| Compound | Symmetry | Case | Theory | Remark | Result | expt. |
|---|---|---|---|---|---|---|
| double perovskite Sr$_2$LuNbO$_6$ | - | - | an optimally tuned hybrid with spin-orbit coupling | - | calculated band gap 5.48 eV | - |
| GdPdZn | P$\bar{6}$2m | - | DFT-r2SCAN | - | largest atomic moment 7.11 μB; magnetisation 0.00 T; size of the spin polarisation at Fermi level 0.0 %; lead of parallel spins over the best other order -5 meV per magnetic atom | - |
| lithium niobate | R$\bar{3}$c | - | DFT-PBE | - | magnetic moment 0.00 μB per atom | - |
| K$_2$W$_3$O$_9$ | P4/mmm | - | DFT-r2SCAN | - | formation energy -2.34 eV per atom | - |
| K2MgCl4 | I4/mmm | - | DFT-HSE06 | - | calculated least direct gap 6.63 eV | - |
| LiLa$_3$NI$_3$ | P$\bar{3}$1m | - | r2SCAN+rVV10 | - | volume 28.8 Å³ per atom | - |
| CsFeVO$_4$ | C2 | - | r2SCAN+U | - | formation energy -2.16 eV per atom | - |
| KMnTe2 | I-4m2 | - | r2SCANh | - | calculated band gap 0.00 eV | - |
| UMn$_2$Si$_2$ | I4/mmm | - | DFT-r2SCAN | - | volume 16.6 Å³ per atom | volume 15.75 Å³/atom (diffraction) |
| ErMo$_2$Ga$_4$ | I4/mmm | - | DFT-r2SCAN | - | formation energy -0.41 eV per atom | - |
| Cs$_2$SrVI$_6$ | P2$_1$/c | - | DFT-PBE | - | calculated band gap 1.17 eV | - |
| Ba$_3$Bi$_2$O$_6$ | R$\bar{3}$ | - | DFT-PBE | - | volume 21.6 Å³ per atom | - |
| LuRu$_3$Si$_2$ | P6/mmm | NM calculation | DFT-r2SCAN | - | bulk modulus 203 GPa | - |
| As$_2$PoTe$_2$ | Pnma | - | r2SCAN+rVV10 | - | magnetic moment 0.00 μB per atom | - |
| Li$_2$Ni$_3$Co$_2$O$_8$ | P$\bar{1}$ | - | DFT-r2SCAN | - | formation energy -1.40 eV per atom | - |
| TlF | Pbcm | - | r2SCAN+rVV10 | - | magnetic moment 0.00 μB per atom | - |
| AcFeO$_3$ | R$\bar{3}$c | - | r2SCAN+U | - | density 8.66 g/cm³; energy above competing phases -118 meV/atom | - |
| potassium tin iodide | Pnma | - | DFT-r2SCAN | - | electronic permittivity by r2SCAN 5.79 | - |
| Na6(C2)(CN2)2 | C2/m | - | DD-RSH-CAM | - | calculated band gap 7.20 eV | - |
| magnesium alanate | C2/m | - | r2SCAN+rVV10 | - | volume 9.4 Å³ per atom | - |
| MnHPO$_3$ | R$\bar{3}$ | - | PBE+U | - | magnetic moment 0.00 μB per atom | - |
| manganese disulfide | Fd$\bar{3}$m | - | r2SCAN+rVV10 | the magnetic order is undecided | largest atomic moment 3.01 μB; magnetisation 0.64 T; size of the spin polarisation at Fermi level 38 %; lead of parallel spins over the best other order 2 meV per magnetic atom | MnS2 (pyrite, Pa-3): ordered moment 5 μB (for Mn) |
| K$_3$TcO$_2$(CN)$_4$ | P$\bar{1}$ | - | DFT-HSE06 | - | calculated band gap 3.90 eV | - |
| ReGaGe | I4mm | NM calculation | DFT-r2SCAN | - | volume 14.4 Å³ per atom | - |